Simulation summary

HSE06 hybrid DFT run on 2H-LiTaSe₂, temperature: 300 finished: lattice thermal conductivity in its best direction at 300 K by the Boltzmann equation in HSE06 = 11.57 W/(m K), mean lattice thermal conductivity with one isotope of each element at 300 K by the Boltzmann equation in HSE06 = 8.87 W/(m K), share of the heat-carrying phonons' scattering that is by four-phonon collisions at 300 K by the Boltzmann equation in HSE06 = 7.9 %, free path beyond which half of the heat is carried at 300 K by the Boltzmann equation in HSE06 = 32.4 nm, lattice thermal conductivity along a at 300 K by the Boltzmann equation in HSE06 = 11.57 W/(m K), lattice thermal conductivity along b at 300 K by the Boltzmann equation in HSE06 = 11.57 W/(m K)
r²SCAN+rVV10 with independent particles and HSE06's gap, at long wavelengths run on Zn7Al2O14H14Br6F4 (space group P-1) finished: long-wave birefringence by independent particles = 0.733, long-wave refractive index by independent particles = 1.91
r2SCAN meta-GGA run on NiBeAs (space group F-43m, No. 216), spin-orbit: if heavy finished: phonon-limited resistivity at 300 K along the best direction in r2SCAN, with any correction for spin-orbit coupling = 18.30 μΩ cm, ratio of the highest to the lowest resistivity by direction in r2SCAN, with any correction for spin-orbit coupling = 1.00, phonon-limited resistivity at 77 K by Ziman's formula in r2SCAN, with any correction for spin-orbit coupling = 2.78 μΩ cm, rise of the phonon-limited resistivity with temperature at 300 K in r2SCAN, with any correction for spin-orbit coupling = 0.375 % per K, Drude lifetime of the electrons at 300 K in r2SCAN, with any correction for spin-orbit coupling = 5.3 fs, plasma energy in r2SCAN, with any correction for spin-orbit coupling = 7.09 eV
r2SCAN meta-GGA run on BaLu₂S₄ (space group Pnma, No. 62) finished: volume = 24.6 Å³/atom [experiment: volume = 24.44 Å³/atom (293 K, diffraction)]
DFT (PBEsol) run on Mg₃Zr₄N₇ (space group Cmmm, No. 65) finished: volume = 11.3 Å³/atom
r2SCAN meta-GGA run on ZnBe₇O₈ (space group P3m1, No. 156), temperature: 300 finished: lattice thermal conductivity in its best direction at 300 K by the Boltzmann equation in r2SCAN = 51.55 W/(m K), mean lattice thermal conductivity with one isotope of each element at 300 K by the Boltzmann equation in r2SCAN = 46.89 W/(m K), share of the heat-carrying phonons' scattering that is by four-phonon collisions at 300 K by the Boltzmann equation in r2SCAN = 3.8 %, free path beyond which half of the heat is carried at 300 K by the Boltzmann equation in r2SCAN = 53.4 nm, lattice thermal conductivity along a at 300 K by the Boltzmann equation in r2SCAN = 41.70 W/(m K), lattice thermal conductivity along b at 300 K by the Boltzmann equation in r2SCAN = 41.70 W/(m K)
r²SCAN+rVV10 run on NaPrGeTeS₂ (space group P3m1, No. 156) finished: shear modulus = 23 GPa, Young's modulus = 59 GPa
r²SCAN+U run on NiAu3O6 (space group C2/c) finished: density = 7.41 g/cm³, energy above competing phases = 45 meV/atom
HSE06 hybrid DFT run on La₂Be₂GeO₇ (space group P-42₁m, No. 113) finished: computed least direct gap = 6.01 eV, computed band gap with spin-orbit coupling = 5.99 eV, density = 5.48 g/cm³, energy above competing phases = -21 meV/atom
r²SCAN+rVV10 run on Ca₂PtInGaAs₃(10-12) surface (space group P3m1, No. 156) finished: surface energy = 0.97 J/m2
r2SCAN meta-GGA run on HfIr₃H (space group Pm-3m, No. 221) finished: volume = 12.7 Å³/atom
r²SCAN+rVV10 run on Cs₃In₂As₃ (space group C2/m, No. 12) finished: density = 4.75 g/cm³, energy above competing phases = 26 meV/atom, cohesive energy = 2.70 eV/atom
r2SCAN meta-GGA run on Pd4BH2 (space group Cmmm) finished: computed band gap = 0.00 eV
r²SCAN+U run on RbNi₂GaO₆(001) surface (space group C2/m, No. 12), spin-paired calculation finished: surface energy = 0.38 J/m2
r²SCAN+rVV10, for the best-conducting or the mean polarisation run on NaSc₂S₃ (space group P-3m1, No. 164) finished: photon energy at which transitions between bands give an ε2 of 1 for the best-conducting or the mean polarisation = 1.06 eV, energy of the lowest plasmon for the best-conducting or the mean polarisation = 1.70 eV
r2SCAN meta-GGA run on Bi2Ru2O7 (space group Fd-3m) finished: shear modulus = 87 GPa, Young's modulus = 226 GPa
HSE06 hybrid DFT run on B₂O₃ (space group Fdd2, No. 43) finished: computed band gap = 7.69 eV [experiment: B2O3 (phase not stated): band gap = 9.0 eV]
DFT (PBEsol) run on Be2Ga2O5 (space group Ima2), (100) surface (remark: may be polar) finished: surface energy = 2.21 J/m2
r2SCAN meta-GGA run on La₆(B₃O₉)(BO₃)₃ (space group Pm, No. 6) finished: bulk modulus = 119 GPa
HSE06 hybrid DFT run on TmYO₂BrCl (space group P3m1, No. 156) (remark: 4f levels left out) finished: computed least direct gap = 5.35 eV
r2SCAN meta-GGA run on AgThNTe (space group P4/nmm, No. 129), gap: HSE06, wavelength: 795, thickness: 500 finished: computed Kane energy of the transition across the least direct gap = 4.50 eV
DFT (PBEsol) run on LiZr3TaN6 (space group C2) finished: computed band gap = 0.72 eV
r2SCAN meta-GGA run on 4H-GaN (space group P6₃mc, No. 186), temperature: 300 finished: lattice thermal conductivity in its best direction at 300 K by the Boltzmann equation in r2SCAN = 184.32 W/(m K), mean lattice thermal conductivity with one isotope of each element at 300 K by the Boltzmann equation in r2SCAN = 244.47 W/(m K), share of the heat-carrying phonons' scattering that is by four-phonon collisions at 300 K by the Boltzmann equation in r2SCAN = 5.2 %, free path beyond which half of the heat is carried at 300 K by the Boltzmann equation in r2SCAN = 285.4 nm, lattice thermal conductivity along a at 300 K by the Boltzmann equation in r2SCAN = 184.32 W/(m K), lattice thermal conductivity along b at 300 K by the Boltzmann equation in r2SCAN = 184.32 W/(m K) [experiment: GaN (wurtzite, P63mc): thermal conductivity = 215 W/(m K) (in the basal plane, low defect density, natural isotopes)]
r2SCAN meta-GGA run on CsCl-type CsH (space group Pm-3m) finished: formation energy = -0.25 eV/atom [experiment: CsH (rock-salt, Fm-3m): formation enthalpy = -54.2 kJ/mol (298 K)]
r2SCAN meta-GGA run on LuYCo₄(10-12) surface (space group P-3m1, No. 164) finished: surface energy = 1.66 J/m2
DFT-LDA run on BaAcScZrO₆ (space group C2/m, No. 12) finished: volume = 13.7 Å³/atom
r²SCAN, without spin-orbit coupling, over all directions run on GeTa₈TeO₂₅ (space group I-4, No. 82) finished: electron effective mass = 2.17 m_e
r2SCAN meta-GGA run on ThPo₇O₁₆ (space group Fm-3m, No. 225) finished: magnetic moment = 0.00 μB/atom
HSE06 hybrid DFT run on CoVO₄ (space group Cmcm, No. 63) finished: computed least direct gap = 3.28 eV
r2SCAN meta-GGA run on Ba2Nb5O9 (space group P4/mmm) finished: spin polarisation of the current, negative for the minority spin = 0.00 %, lowest plasma frequency of any direction = 1.18 eV, highest plasma frequency of any direction = 3.65 eV, resistivity times mean free path = 30.5 10⁻¹⁶ Ω m², resistivity times mean free path, along the best axis = 21.6 10⁻¹⁶ Ω m², resistivity times mean free path, along the worst axis = 178.5 10⁻¹⁶ Ω m²
vdW-DF3-opt2 run on Ba₃Al₂Si₃ (space group R32, No. 155) finished: magnetic moment = 0.00 μB/atom
r²SCANh, of the electrons alone, at long wavelengths run on GeWO4 (space group Pna21) finished: refractive index = 2.381, birefringence = 0.195